Calculated properties

[r2SCAN linear response, Monte Carlo] Ni₂K₃Cl₂F₅ (I4/mmm, no. 139): T_N (linear response) = 160 K
[hybrid DFT (HSE06)] rock-salt NaCl (Fm-3m): computed energy band gap = 6.65 eV [experiment: band gap = 8.5 eV (NaCl type)]
[DFT-PBE] MoS₂ (F4̄3m, no. 216): computed energy band gap = 0.00 eV
[DFT (r2SCAN)] ReErSi (Cmcm, no. 63): V/N = 18.1 Å³/atom
[DFT (r2SCAN)] KScS2 (R-3m): crystallographic density D_x = 2.67 g/cm3, cohesive energy per atom = 4.73 eV/atom
[r2SCAN+rVV10] VAgCl₄ (Fdd2, no. 43): formation energy per atom = -1.28 eV/atom
[hybrid DFT (HSE06)] AlHo₃S₆ (R3, no. 146) (remark: 4f levels left out): computed energy band gap = 3.10 eV
[DFT (r2SCAN)] FeNa₄O₃ (Cc, no. 9): formation energy per atom = -1.48 eV/atom [experiment: formation enthalpy = -1206 kJ/mol (298 K, acid solution calorimetry)]
[DFT (r2SCAN)] AuLiTe₂O₈ (C2/m, no. 12), nonmagnetic calculation: computed smallest valence-to-conduction band separation at the same k-point = 1.85 eV
[r2SCAN+rVV10] ScYSb (P4/nmm, no. 129): V/N = 25.4 Å³/atom
[hybrid DFT (HSE06)] cubic perovskite TaSrO₃ (Pm3̄m, no. 221): V/N = 13.0 Å³/atom
[r2SCAN+rVV10] Rb3As7 (P-1): magnetic moment per atom = 0.00 μB per atom
[DFT (r2SCAN)] Bi₃Sn₃Pt₂ (R3̄, no. 148): magnetic moment per atom = 0.00 μB per atom
[DFT (r2SCAN)] K2ICl2 (I4/m): V/N = 34.8 Å³/atom
[DFT-PBE] DyCuAs2 (P4/nmm) (remark: 4f moments left out): magnetic moment per atom = 0.00 μB per atom
[DFT (r2SCAN)] Tc₂TiGe (Fm3̄m, no. 225): largest local moment = 0.11 μ_B, saturation magnetization = 0.04 T, abs(P(E_F)) = 5 %
[hybrid DFT (HSE06)] Li3SbO4 (C2/m): computed energy band gap = 4.55 eV
[r2SCAN+rVV10] Cu3TaTe2Se2 (Cmm2): formation energy per atom = -0.43 eV/atom
[r2SCAN+U] NiVO(PO4) (C2/m): V/N = 10.9 Å³/atom
[DFT (r2SCAN)] FeMn₃N (P4/mmm, no. 123): computed energy band gap = 0.00 eV
[r2SCAN+U] HgMnF6 (R-3): crystallographic density D_x = 5.78 g/cm3, E_hull (compound itself excluded from the hull) = -75 meV per atom
[r2SCAN+rVV10] rhombohedral MnBi₂Se₄: crystallographic density D_x = 7.09 g/cm3, E_hull (compound itself excluded from the hull) = 15 meV per atom, cohesive energy per atom = 3.33 eV/atom
[DFT-PBE] Al₄PtLaSi₂ (P4/mmm, no. 123): computed energy band gap = 0.00 eV
[harmonic phonons (r2SCAN+U, with PBEsol+U's Born charges)] Fe₄B₆O₁₃ (I4̄2m, no. 121): lowest q = 0 optical phonon wavenumber at the r2SCAN+U level (negative for an unstable mode) = 118 cm^-1, max. phonon frequency at q = 0 (r2SCAN+U, without NAC) = 1085 cm^-1, r2SCAN+U frequency of the lowest cell-doubling zone-boundary phonon (imaginary modes listed as negative) = 91 cm^-1, largest imaginary phonon frequency (r2SCAN+U, reported as negative, 0 if none) = 0 cm^-1, highest lattice vibrational frequency from r2SCAN with a Hubbard U correction = 1167 cm^-1, r²SCAN+U mean phonon frequency ⟨ω⟩ = 581 cm^-1